Simulation summary

DFT-r2SCAN gives triclinic Na3B7O12 (P-1) a r2SCAN phonon thermal conductivity in the a direction at 300 K from Boltzmann transport theory of 1.73 W m-1 K-1, a component of the lattice thermal conductivity tensor along b at 300 K (DFT-r2SCAN, BTE) of 1.92 W m-1 K-1, a c-axis phonon thermal conductivity κph at T = 300 K (Boltzmann transport equation, r²SCAN meta-GGA) of 1.90 W m-1 K-1, a phonon MFP at 50% of cumulative κL at 300 K from the Boltzmann transport equation with r2SCAN of 8.1 nm, a direction-averaged phonon thermal conductivity of the isotopically pure crystal at 300 K from the Boltzmann transport equation with r2SCAN of 1.85 W m-1 K-1 and a r2SCAN BTE 4ph share of heat-carrying phonon scattering at T = 300 K of 16.9 %.

DFT-PBEsol predicts that cubic trivanadium silicide has a bulk modulus B of 212 GPa. Experimentally, it has a bulk modulus of 177 GPa.

DFT-r2SCAN predicts that the (10-10) face of rhombohedral In6Pb (R-3) (remark: perhaps lowered by a distortion) has a surface formation energy of 0.33 J/m^2.

HSE06, on the structure from r²SCAN gives chalcopyrite silver gallium sulfide (I-42d) a HSE06 electronic dielectric constant of 5.73. Experiment gives AgGaS2 (I-42d) an electronic permittivity of 5.7 (optical reflectivity).

DFT-r2SCAN gives orthorhombic zinc silicate (Zn2SiO4) (Pnma) a volumetric mass density of 5.01 g/cm3, a signed distance to the hull of all other phases (positive above) of 61 meV atom⁻¹ and a cohesive energy (E_coh) of 4.88 eV/atom. Measurements on Zn2SiO4 (willemite, R-3) find a density of 4 g/cm³ (specific gravity).

DFT-r2SCAN predicts that hexagonal NaCaIn4 (P-6m2) has an electrical resistivity due to phonon scattering at 300 K in the direction of highest conductivity, calculated with r²SCAN of 23.64 μΩ-cm, a maximum-to-minimum directional resistivity ratio from the r²SCAN functional of 1.35, a phonon-limited resistivity at 77 K from the Ziman formula (r2SCAN) of 5.67 μΩ-cm, a temperature coefficient of the phonon-limited resistivity at 300 K in r2SCAN of 0.347 % per K, a r2SCAN Drude scattering time τ at 300 K of 11.2 fs and a ħω_p (r²SCAN) of 3.91 eV.

DFT-HSE06 gives monoclinic Pb2TiO(AsO4)2 (C2/c) a theoretical electronic band gap of 3.73 eV.

DFT-r2SCAN gives trigonal Sc3PtCu2 (P-3m1) a volumetric mass density of 7.36 g/cm3, a cohesive energy (E_coh) of 4.92 eV/atom and a density of states at the Fermi level of 0.543 per eV per atom.